Calculated properties

1. GeSi3 (Cc), -3% uniaxial strain along [100]: r²SCAN unit-cell edge length a 9.208 Å, unit cell dimension b 6.752 Å, unit-cell parameter c 6.640 Å, mass density 3.504 g/cm^3, average nearest-neighbor distance 2.342 Å, distance from silicon to the closest atom in its first coordination shell 2.316 Å
2. Ruddlesden-Popper barium orthostannate, +1.6% equibiaxial strain in (001): r²SCAN unit-cell edge length a 4.225 Å, unit-cell parameter c 13.16 Å, mass density 6.463 g/cm^3, average nearest-neighbor distance 2.231 Å, distance from oxygen to the closest atom in its first coordination shell 2.050 Å, maximum distance from O to its first-shell neighbors 2.113 Å; vs experimental value: Ba2SnO4 (I4/mmm): density 6.4 g/cm³ (nanostructure, experimental, nanocrystalline powder, hydrostatic in toluene); unstrained Ba2SnO4 (I4/mmm): a = 4.13, c = 13.27 Å
3. Ni3Sn4 (No. 12), at p = 15 GPa: r²SCAN unit-cell edge length a 11.76 Å, unit cell dimension b 3.920 Å, unit-cell parameter c 5.051 Å, mass density 9.657 g/cm^3, average nearest-neighbor distance 2.502 Å, distance from nickel to the closest atom in its first coordination shell 2.454 Å; vs experimental value: Ni3Sn4 (C2/m): a = 12.214, b = 4.06, c = 5.219 Å (diffraction, on the paper's own axes); Ni3Sn4 (C2/m) at ambient pressure: density 8.65 g/cm³ (298 K)
4. In2Al2N3P (No. 5): r²SCAN unit-cell edge length a 10.57 Å, unit cell dimension b 4.962 Å, unit-cell parameter c 5.002 Å, mass density 5.002 g/cm^3, average nearest-neighbor distance 2.027 Å, lattice angle β of the conventional cell 115.5 deg
5. Ta2Nb2CN3 (No. 38): r²SCAN unit-cell edge length a 2.868 Å, unit cell dimension b 5.943 Å, unit-cell parameter c 10.29 Å, mass density 11.39 g/cm^3, average nearest-neighbor distance 2.229 Å
6. Cs2Na3LiAs2 (No. 6): HSE06 unit-cell edge length a 7.162 Å, unit cell dimension b 4.985 Å, unit-cell parameter c 7.270 Å, mass density 3.145 g/cm^3, average nearest-neighbor distance 3.078 Å, lattice angle β of the conventional cell 90.79 deg
7. YRhF6 (No. 148): PBEsol (remark: doubtful) unit-cell edge length a 5.495 Å
8. Zr3NiO (Cmcm), +0.75% biaxial strain in the (010) plane: r²SCAN unit-cell edge length a 3.360 Å, unit cell dimension b 10.88 Å, unit-cell parameter c 8.852 Å, mass density 7.151 g/cm^3, average nearest-neighbor distance 2.372 Å, distance from oxygen to the closest atom in its first coordination shell 2.292 Å